Calculated properties

## Sc3Al2N5 (R-3m), -1% (11-20) biaxial strain
PBE results
strain energy per atom: 3.312 meV/atom
average in-plane stress (tensile positive): -5.045 GPa

## W6PtAl (Pm-3)
EAM (force field) results
arithmetic mean of the Voigt and Reuss shear moduli: 126.1 GPa
aggregate Young's modulus Y (VRH): 329.2 GPa
C11: 510.4 GPa
C12: 167.8 GPa
C44: 102.5 GPa

## AuBiAsBr (R3m), under uniaxial strain of +1.6% in the [1-100] direction, other dimensions fixed
PBE+D3(BJ) results
average nearest-neighbour interatomic distance: 2.824 Å
shortest bond length from Bi to its first coordination sphere: 2.945 Å
longest Bi bond length in the first coordination shell: 3.311 Å

## GaSc5N6 (Amm2), -1.5% (001) biaxial strain
PET-OMAD-S (machine-learned potential) results
cell volume per atom: 12.6 Å³/atom

## SiO2 (P3121), +2.4% biaxial strain in the (0001) plane
LDA results
cell volume per atom: 12.9 Å³/atom
observed: unstrained SiO2 (P3221): volume 12.55 Å³/atom (diffraction)

## gallium phosphide, +1% (110) biaxial strain
PBEsol results
cell volume per atom: 20.4 Å³/atom
observed: unstrained GaP (F-43m): volume 20.24 Å³/atom (diffraction)

## Ga6P5As (C222)
GFN1-xTB (tight binding) results
arithmetic mean of the Voigt and Reuss shear moduli: 37.13 GPa
aggregate Young's modulus Y (VRH): 94.02 GPa
Hill-averaged Poisson ratio: 0.266
empirical Vickers hardness estimate: 5.606 GPa
v_L (polycrystal): 5.434 km/s
polycrystalline transverse sound velocity: 3.067 km/s

## MgCuO2 (Cm)
SevenNet-l3i5 (machine-learned potential) results
softest optical mode frequency at q = 0 (negative if unstable): 68.41 cm^-1

## BaCaTi2O6 (Fm-3m), keeping the BaSrTi2O6 lattice
PBEsol results
remark: doubtful
m_h* (harmonic average over directions): 1.141 m0

## PbSnI4 (R-3m)
HSE06 results
theoretical direct band gap: 2.583 eV

## InAlO3 (Cm), +1.6% (010) biaxial strain
PET-OMAD-S (machine-learned potential) results
cell volume per atom: 11.4 Å³/atom

## PtPdAu2 (P2/m), [001] axis strained uniaxially by +1.5%
rev-vdW-DF2 results
mean density of states in a window of roughly ±0.2 eV centred on E_F: 0.656 states/eV per atom
average electron speed at the Fermi level: 4.845 10⁵ m/s

## PbBrI (R3m), +2.4% equibiaxial strain in (0001), other strain components zero
rev-vdW-DF2 results
strain energy per atom: 4.716 meV/atom
average in-plane stress (tensile positive): 0.807 GPa

## HfTiN2 (P4/mmm), +3% (001) biaxial strain
PBE results
cell volume per atom: 11.4 Å³/atom

## V2WMoTe8 (Pmm2), +0.75% (010) biaxial strain
rev-vdW-DF2 results
longest Te bond length in the first coordination shell: 2.750 Å
(010) out-of-plane strain: -0.438 %

## Ir3CrO6 (Cmmm)
PBE+U results
lattice parameter along the a axis: 7.315 Å
unit-cell edge length b: 10.10 Å
lattice constant c: 3.162 Å